ordered WSe0.5S1.5 (Pnma, orthorhombic), H interstitial
functional: the study of a defect (r2SCAN+rVV10, against HSE06's band edges)
defect formation energy at mid-gap under the most favorable growth conditions: 2.07 eV

AgMg2GaSe4 (Pmn2_1, orthorhombic)
functional: the study of doping limits (r2SCAN, against HSE06's band edges)
p-type pinning energy relative to the VBM: 0.72 eV
n-type doping limit below the conduction band minimum: 0.55 eV
lower of the two doping limits, each measured into the gap from its band edge: 0.55 eV

Ti2InPb (P4/mmm, tetragonal)
functional: r2SCAN meta-GGA
maximum local moment m_max: 1.04 Bohr magnetons
μ_0M_s: 0.00 T
magnitude of the spin polarization at the Fermi level: 0.00 %
energy of the lowest non-ferromagnetic order relative to the ferromagnetic state: -57 meV per magnetic atom

MoIr5Pt3 (R-3m, rhombohedral)
functional: DFT (PBEsol)
bulk elastic modulus: 341 GPa

InRhO3 (Pnma, orthorhombic)
functional: HSE06 hybrid DFT
calculated E_gap: 2.18 eV

α-NaVO3 (C2/c, monoclinic)
functional: DFT (PBEsol)
magnetic moment per atom: 0.00 μB per atom

NbMoN3 (Cmcm, orthorhombic)
functional: r2SCAN meta-GGA
atomic volume: 10.2 Å^3/atom

Y7Sc4AsN12 (P3m1, trigonal)
functional: r2SCANh
formation energy: -1.75 eV atom⁻¹

Ge2Si (I4/mmm, tetragonal)
functional: r2SCAN meta-GGA
bulk elastic modulus: 73 GPa

Sc5Ta6N12 (R-3m, rhombohedral)
functional: DFT (PBEsol)
formation energy: -1.69 eV atom⁻¹

TbH2Cl (R-3m, rhombohedral)
functional: HSE06+D3
remark: 4f levels left out
calculated E_gap: 2.45 eV

L12 TiPt3
functional: r2SCAN meta-GGA
atomic volume: 15.1 Å^3/atom
experiment: volume 14.80 Å³/atom (diffraction)

InTa6C3Se6 (P31m, trigonal)
functional: r2SCAN meta-GGA
formation energy: -0.77 eV atom⁻¹

CsSc4Fe2Te2 (P4/mmm, tetragonal)
functional: r2SCAN meta-GGA
shear modulus G: 20 GPa
elastic modulus: 50 GPa

Zn3Be10S13 (P63)
functional: r2SCAN meta-GGA
DOS effective mass of electrons m_de: 2.19 m_e
density of states effective mass of holes m_dh: 1.73 m_e
minimum energy separation to the next conduction band for states near the CBM: 0.06 eV
m*_e along the lightest axis: 0.71 m_e
electron effective mass in the heaviest direction: 0.79 m_e
splitting between the spin-up and spin-down conduction band minima: 0.00 eV

CdZn2Sn3N6 (Pc, monoclinic)
functional: r2SCAN+rVV10
formation energy: -0.07 eV atom⁻¹

Co2VN3 (Imm2), (031) surface
functional: r2SCAN meta-GGA
adsorption energy of intact H2O (r²SCAN): -0.75 eV

Co3Se4 (P-3m1)
functional: r2SCAN+rVV10
shear modulus G: 40 GPa
elastic modulus: 102 GPa

Ta5Se2 (P4/mnc, tetragonal)
functional: r2SCAN+rVV10
atomic volume: 19.4 Å^3/atom

Zr4Ni2In5 (P2/m, monoclinic)
functional: r2SCAN meta-GGA
remark: another defect is cheaper
lowest antisite pair formation energy: 1.97 eV

FeSbO4 (I4_1md, tetragonal)
functional: r2SCAN+U
formation energy: -1.69 eV atom⁻¹

Ca2Rh2Al (Immm)
functional: r2SCAN meta-GGA
density: 5.10 g/cm³
E_compound − E_competing phases: 4 meV per atom
cohesive energy of the solid: 4.40 eV atom⁻¹
density of states at the Fermi level: 0.42 per eV per atom

LaBiO4 (C2/c, monoclinic)
functional: r2SCAN meta-GGA
density: 7.67 g/cm³
E_compound − E_competing phases: 18 meV per atom
cohesive energy of the solid: 5.09 eV atom⁻¹

NdNiAl (P-62m, hexagonal)
functional: r2SCAN meta-GGA
density: 6.60 g/cm³
E_compound − E_competing phases: 8 meV per atom
density of states at the Fermi level: 0.72 per eV per atom